First-principles data

## (110) intermetallic FeNi2 surface (I4/mmm), 5.2 Å thick film
EAM (force field) results
surface energy: 1.88 J m⁻²

## intermetallic TiCo2Sn (P4/mmm)
PBEsol results
lattice parameter a: 3.073 Å
unit-cell edge length c: 5.815 Å
density: 8.600 g/cm^3
average nearest-neighbor distance: 2.583 Å
shortest interatomic distance d_min: 2.550 Å
observed: TiCo2Sn (AlCu2Mn type, Fm-3m): density = 8.49 g/cm³ (X-ray density)

## AlGaInN4Sc (Pm)
r2SCAN results
static dielectric constant κ: 10.8

## Br4I2PdRb2 (I4/mmm), neutral iodine on the bromine site (IBr), 36-atom supercell, referenced to the pure elements
AM05 results
remark: doubtful: it includes the strain energy of another functional's geometry
energy of formation: 0.35 eV

## Hf2Ru6C (Fm-3m), (111) surface, 18.3 Å film
HISS results
calculated band-gap energy: 0.00 eV

## C40 CrSi2 (P6_222), beryllium at the silicon position (BeSi), 1 in every 18 substituted
CAM-B3LYP results
calculated largest energy gap near the Fermi level: 2.079 eV
calculated electronic gap between occupied and empty levels: 2.079 eV
total magnetization of the cell: 2 Bohr magnetons
largest atomic spin magnetic moment: 1.134 Bohr magnetons
observed: undoped CrSi2 (P6222): band gap = 0.35 eV

## HgSSe2Zn2 (I-4m2)
AM05 results
elastic stiffness c13: 52.02 GPa
elastic stiffness c33: 78.21 GPa
elastic stiffness c44: 25.48 GPa
VRH Poisson's ratio: 0.354
longitudinal sound velocity v_l (polycrystalline): 3.760 km/s
transverse wave speed c_T in a polycrystalline solid: 1.789 km/s

## zirconium palladium silicide ZrPdSi (P31m), aluminum at the silicon position (AlSi) (next to 6 Pd and 3 Zr), 1 in every 9 substituted
HSE06 results
electronic DOS in a window of about ±0.4 eV centered on the Fermi energy: 0.368 states/eV per atom

## intermetallic Mg14CuAl (P-6m2)
LDA results
electronic DOS in a window of about ±0.4 eV centered on the Fermi energy: 0.347 states/eV per atom

## CrB-type SiY (Cmcm), germanium at the silicon position (GeSi), 1 in every 16 substituted
r2SCAN results
energy of substitution: -0.12 eV

## Ru2CoAg (P3m1)
r2SCAN results
longitudinal sound velocity v_l (polycrystalline): 5.236 km/s
transverse wave speed c_T in a polycrystalline solid: 2.648 km/s
Debye temperature from elastic constants: 367.6 K

## (111) Sr surface (Im-3m), 5.4 Å thick film
PBEsol+D3(BJ) results
electronic DOS in a window of about ±0.2 eV centered on the Fermi energy: 1.590 states/eV per atom